Task: estimate the PBEsol+D3 result for Al1 B3 N3 P1 (Pmm2, orthorhombic) (remark: doubtful).
Answer: harmonic average of the effective mass of holes over crystal directions 0.456 m₀

Task: estimate the DFT-PBEsol result for Y2InGaO6 (P-6m2).
Answer: mean atomic volume 13.2 Å³ per atom

In the lab, ZrSiO4 (I41/amd) shows a volume of 10.91 Å³/atom (diffraction).
Q: What does rigid-ion Morse (force field) give for zirconium silicate (C2, monoclinic)?
A: The mean atomic volume is 24.4 Å³ per atom.

Q: What does DFT-PBEsol give for thortveitite-type indium disilicate (-1% biaxial strain in the (001) plane)?
A: The distance from In to its farthest first-shell neighbor is 2.224 Å and the out-of-plane strain ε⊥ for the (001) orientation is 1.106 %.

Task: estimate the DFT-r2SCAN result for silver nitrite (Imm2, orthorhombic) (remark: without LO-TO splitting).
Answer: ω_max(Γ) 1321 cm-1

Task: estimate the rSCAN result for a two-dimensional (2D) nanosheet of GST124 (+1% uniaxial strain in its plane, at right angles to a shortest lattice vector).
Answer: E_strain 0.487 meV per atom and σ2D (uniaxial, tensile positive) 0.813 N/m

As measured, CoFe (Pm-3m) has an ordered moment of 2.9 μB (for Fe, ordered alloy, neutron diffraction and magnetometer).
Task: estimate the DFT-PBEsol result for B2 CoFe.
Answer: N(E) within ~0.2 eV of EF 0.680 states/eV per atom, ⟨vF⟩ 3.997 10⁵ m/s, electron spin polarization in an energy window around EF -54.40 % and maximum local spin moment 2.762 μ_B

Q: What does DFT-r2SCAN give for Cl2 Nb1 P2 Sb1 (P-6m2, hexagonal) (at 2 GPa)?
A: The N(E) within ~0.2 eV of EF is 0.436 states/eV per atom.